Computed values

| crystal | space group | theory | remark | calculated band gap [eV] | experimental value |
|---|---|---|---|---|---|
| alpha-Si3N4 | P31c | HSE06 | - | 6.14 | optical gap 5.6 eV (powder, diffuse reflectance edge) |
| ZnGaSnAs<sub>3</sub> | No. 8 | HSE06 | - | 0.81 | - |
| ordered NbSe<sub>0.25</sub>S<sub>0.75</sub> | No. 187 | PBEsol | - | 0.00 | - |
| Y2AlTeSeBr3Cl2 | C2 | r²SCAN | - | 3.10 | - |
| HgZn3BeSe5 | P1 | HSE06 | - | 2.19 | - |
| rutile CuF<sub>2</sub> | No. 136 | r²SCAN | - | 0.87 | - |
| CsSbO<sub>3</sub> | No. 148 | HSE06 | - | 4.35 | - |
| B<sub>4</sub>O<sub>3</sub>N<sub>2</sub> | No. 11 | DD-RSH-CAM | - | 8.16 | - |
| Ca<sub>2</sub>SmRh | No. 156 | r²SCAN | 4f levels left out | 0.00 | - |
| Ca<sub>2</sub>C<sub>12</sub>As | No. 164 | r²SCAN | - | 0.00 | - |
| AlF<sub>3</sub> | No. 129 | DD-r2SCANH | - | 14.68 | AlF3 (R-3c): band gap 11.0 eV (approximate value) |
| calcite-type FeBO<sub>3</sub> | - | HSE06 | - | 3.67 | - |
| NaZnSnAs | P212121 | HSE06 | - | 0.64 | - |
| CdGa<sub>2</sub>SnP<sub>4</sub> | No. 121 | HSE06 | - | 1.70 | - |
| cinnabar-type HgSe | - | HSE06 | - | 1.42 | HgSe (F-43m): band gap 0.0 eV (zero-gap material) |
| DyHS | No. 129 | r2SCAN+rVV10 | 4f levels left out | 0.36 | - |